First-principles data

Na2PdP [P63/mmc, No. 194]; DFT-r2SCAN; net magnetic moment μ: 0.0 μ_B/atom
Pa3Rh3Sb4 [I-43d]; r²SCAN+rVV10; cell volume per atom: 22 A^3/atom
palmierite-type barium phosphate; DFT-r2SCAN; cell volume per atom: 15 A^3/atom; vs observed: volume = 14.64 Å³/atom (diffraction)
Mn2Co3NiSi2 [P4/nmm]; DFT-r2SCAN; cell volume per atom: 11 A^3/atom
MnFe2O2F4 [P42/mnm, No. 136]; HSE06+D3; formation energy: -2.4 eV/atom
SrCaP2Se6 [R3, No. 146]; r²SCAN+rVV10; calculated band gap: 2.8 eV
SrYFeO4 [Pmma, No. 51]; r²SCAN+U; crystallographic density Dx: 5.04 g cm⁻³; formation energy ΔEcp relative to the most competing phases: 81 meV per atom
B2 TiOs; DFT-PBE; shear modulus G: 134 GPa; modulus of elasticity in tension: 341 GPa